r2SCAN gives Al<sub>2</sub>YGdO<sub>6</sub> (space group Pmn2<sub>1</sub>) a cell volume per atom of 10.3 A^3/atom.
HSE06 gives trigonal Cd3TeSeS (space group P3m1) a theoretical minimum direct band gap of 0.87 eV and a theoretical energy gap including spin-orbit interaction of 0.57 eV.
PET-OMat, on slabs that it relaxed and DFT didn't gives U3Ni3Bi4 (space group I-43d) (face: (1 0 0)) a ⟨γ⟩_Wulff (MLIP-only slab relaxation) of 0.92 J/m^2, a fraction of the equilibrium crystal shape covered by its dominant {hkl} family, from slabs relaxed only with a machine-learning potential of 63 %, a flatness of the equilibrium crystal shape from slabs relaxed only with a machine-learned interatomic potential of 1, an equilibrium crystal shape (ECS) elongation from MLIP-only slab relaxations of 1, a Wulff shape sphericity from slabs relaxed only with a machine-learned potential of 0.98 and a {100} area fraction of the Wulff shape (slabs relaxed by MLIP only) of 0.00 %.
r2SCAN predicts that Ga<sub>2</sub>Yb<sub>3</sub>Si<sub>3</sub>O<sub>12</sub> (space group Ia-3d) has a B<sub>0</sub> of 159 GPa.
HSE06 gives NTP (NaTi<sub>2</sub>(PO<sub>4</sub>)<sub>3</sub>) (space group R-3c) a theoretical band gap of 4.32 eV.
r2SCAN predicts that GaBeSiN<sub>3</sub> (space group Cc) has a cell volume per atom of 9.3 A^3/atom.
r2SCAN predicts that HgSr<sub>7</sub>Te<sub>7</sub> (space group P4/nmm) has a net magnetic moment μ of 0.00 Bohr magnetons per atom.
r2SCAN gives the (0001) surface of Ti4ON (space group P-3m1) a surface energy σ of 1.78 J/m^2.
BEEF-vdW, on RPBE's structures predicts that a Hf<sub>2</sub>Mg<sub>4</sub>C(0001) slab (space group P-3m1) (slab: large) has an E<sub>ads</sub>(H) from BEEF-vdW of -0.13 eV, an E<sub>ads</sub>(N) from BEEF-vdW of -0.60 eV and a hydrogen adsorption energy minus nitrogen adsorption energy with the BEEF-vdW functional of 0.48 eV.
r2SCAN gives the (010) surface of Cd2TaNbO7 (space group Imma) a surface energy σ of 1.15 J/m^2.
r2SCAN+U gives TiWO4 (space group P2/m) a largest local moment of 0.86 μB, a saturation magnetic polarisation J<sub>s</sub> of 0.00 T and an energetic preference for ferromagnetism over the lowest-lying alternative ordering of -90 meV per magnetic atom.
HSE06 gives B20 RuGe (space group P2<sub>1</sub>3) a theoretical band gap of 0.61 eV. Experiment gives it a band gap of 0.15 eV (B20 cubic, ceramic, electrical resistivity).
r2SCAN predicts that Ru<sub>2</sub>Ni<sub>8</sub>PrLa (space group Pmmm) has a D<sub>calc</sub> of 8.86 g/cm³, an E<sub>hull</sub> (compound itself excluded from the hull) of 47 meV atom⁻¹ and a density of states at the Fermi level of 0.73 per eV per atom.
r2SCAN+D3 gives osmium(III) bromide (OsBr<sub>3</sub>) (space group P6<sub>3</sub>/mcm) a B<sub>0</sub> of 19 GPa.
revTPSS gives AlNbSc<sub>2</sub>C<sub>2</sub> (space group P6<sub>3</sub>/mmc) a cell volume per atom of 14.8 A^3/atom.
r2SCAN+D4 predicts that an As<sub>2</sub>Se<sub>2</sub>S(401) slab (space group C2/m) has a surface energy σ of 0.19 J/m^2.
r2SCAN predicts that an AgPd<sub>2</sub>Zr<sub>6</sub>(001) slab (space group I4/mmm) has a surface energy σ of 1.41 J/m^2.
r2SCAN+rVV10 gives Y12O11(O2)7 (space group P1) a formation energy of -3.17 eV per atom.
r2SCAN gives Zn<sub>2</sub>CuErO<sub>4</sub> (space group P-3m1) a B<sub>0</sub> of 138 GPa.
r2SCAN gives CrVO4-type indium orthophosphate a shear elastic modulus of 58 GPa and a modulus of elasticity in tension of 146 GPa.
r2SCAN gives the (10-14) surface of YPtAs (space group P63/mmc) a surface energy σ of 1.10 J/m^2.
an optimally tuned hybrid with spin-orbit coupling predicts that In<sub>8</sub>ZnMg<sub>3</sub>S<sub>16</sub> (space group P-4m2) has a theoretical band gap of 3.06 eV.
r2SCAN+rVV10 predicts that 2H-tantalum disulphide (remark: the magnetic order is undecided) has a largest local moment of 0.30 μB, a saturation magnetic polarisation J<sub>s</sub> of 0.14 T, an abs((N_↑ − N_↓)/(N_↑ + N_↓)) at E<sub>F</sub> of 52 % and an energetic preference for ferromagnetism over the lowest-lying alternative ordering of 3 meV per magnetic atom.
r2SCAN predicts that InPt<sub>2</sub>Pa (space group P2<sub>1</sub>/m) has a net magnetic moment μ of 0.00 Bohr magnetons per atom.
r2SCAN gives TaScYb<sub>2</sub>O<sub>6</sub> (space group R3) a shear elastic modulus of 62 GPa and a modulus of elasticity in tension of 164 GPa.
HSE06 gives Zn<sub>2</sub>MnP<sub>2</sub> (space group P-3m1) a theoretical minimum direct band gap of 1.82 eV.
a learned potential (on structures that it relaxed and DFT didn't) gives CuZn2ScO4 (space group P-3m1) (ion: O, by: vacancy, directions: 1) a MLIP migration energy for vacancy-mediated O diffusion along the most favorable pathway of 0.87 eV.
revTPSS gives Al<sub>3</sub>Cu<sub>2</sub>Ni (space group P-3m1) a net magnetic moment μ of 0.00 Bohr magnetons per atom.
r2SCAN gives a neutral Zn vacancy (V<sub>Zn</sub>) in Be<sub>3</sub>Zn<sub>4</sub>Si<sub>3</sub>O<sub>12</sub> (space group P-43n) a total magnetic moment change ΔM upon vacancy formation of 0.00 μB.
r2SCAN gives sodium indate (NaInO<sub>2</sub>) (space group R-3m) a cell volume per atom of 12.4 A^3/atom.
r2SCAN+U+rVV10 predicts that Li2MoO4 (space group Fd-3m) has a B<sub>0</sub> of 77 GPa.
r2SCAN gives a GaBe<sub>2</sub>CuSe<sub>4</sub>(111) slab (space group I-42m) (remark: may be polar) a surface energy σ of 0.68 J/m^2.